Computed values

1. B2 RhY (space group Pm-3m): PBEsol vL (polycrystal) 4.565 km/s, transverse elastic wave velocity in the polycrystal 2.135 km/s, elastic Debye temperature θD 266.6 K
2. Mg2PtAuSb2 (space group P-4m2): r2SCAN vL (polycrystal) 4.117 km/s, transverse elastic wave velocity in the polycrystal 2.206 km/s, elastic Debye temperature θD 263.4 K
3. Hf3ZrCN3 (space group Pm-3m, No. 221): PET-OMAD-S (machine-learned potential) vL (polycrystal) 6.190 km/s, transverse elastic wave velocity in the polycrystal 3.640 km/s, elastic Debye temperature θD 529.5 K
4. Zn7Rh (space group Fm-3m, No. 225): PBEsol vL (polycrystal) 4.623 km/s, transverse elastic wave velocity in the polycrystal 2.264 km/s, elastic Debye temperature θD 317.7 K
5. Ti6PdCd (space group Pm-3, No. 200): PET-MAD-S 1.6 (machine-learned potential) vL (polycrystal) 5.498 km/s, transverse elastic wave velocity in the polycrystal 3.010 km/s, elastic Debye temperature θD 390.4 K
6. Co5IrNi2Si4 (space group I-42m, No. 121): PBEsol vL (polycrystal) 6.012 km/s, transverse elastic wave velocity in the polycrystal 2.792 km/s, elastic Debye temperature θD 406.1 K
7. Al3Sb2As (space group Cm, No. 8): PBEsol vL (polycrystal) 4.949 km/s, transverse elastic wave velocity in the polycrystal 2.777 km/s, elastic Debye temperature θD 306.8 K
8. Cr4AlInB4 (space group C2/m, No. 12): PBEsol vL (polycrystal) 7.787 km/s, transverse elastic wave velocity in the polycrystal 4.520 km/s, elastic Debye temperature θD 695.8 K
9. Sm3CoSn (space group Pm-3m, No. 221): PET-OMat-S (machine-learned potential) vL (polycrystal) 3.207 km/s, transverse elastic wave velocity in the polycrystal 1.676 km/s, elastic Debye temperature θD 183.5 K
10. silicon-III, at 2 GPa: r2SCAN vL (polycrystal) 8.914 km/s, transverse elastic wave velocity in the polycrystal 5.503 km/s, elastic Debye temperature θD 690.1 K [measured: Si (Fd-3m) at ambient pressure: longitudinal speed of sound = 8.4 km/s (298 K), transverse speed of sound = 5.34 km/s; Si (Ia-3) at ambient pressure: Debye temperature = 517 K (polycrystal, calorimetric, low-temperature heat capacity)]
11. ScZrW4 (space group F-43m, No. 216): PET-OMAD-S (machine-learned potential) vL (polycrystal) 4.736 km/s, transverse elastic wave velocity in the polycrystal 2.372 km/s, elastic Debye temperature θD 301.7 K
12. NbRuAl (space group Cmcm, No. 63): PBEsol vL (polycrystal) 6.316 km/s, transverse elastic wave velocity in the polycrystal 3.228 km/s, elastic Debye temperature θD 431.5 K
13. Sr2Ca2Ru4SiGe3 (space group I4mm): PBEsol vL (polycrystal) 4.291 km/s, transverse elastic wave velocity in the polycrystal 2.538 km/s, elastic Debye temperature θD 302.2 K
14. In2LuAlSe2S4 (space group P1): PBEsol vL (polycrystal) 4.647 km/s, transverse elastic wave velocity in the polycrystal 2.353 km/s, elastic Debye temperature θD 280.2 K
15. ZrNiCuAl (space group F-43m, No. 216): PET-OMat-S (machine-learned potential) vL (polycrystal) 5.362 km/s, transverse elastic wave velocity in the polycrystal 2.517 km/s, elastic Debye temperature θD 344.7 K
16. Ba2Ca6ZnAg3 (space group I4mm, No. 107): PBEsol vL (polycrystal) 3.244 km/s, transverse elastic wave velocity in the polycrystal 1.812 km/s, elastic Debye temperature θD 189.8 K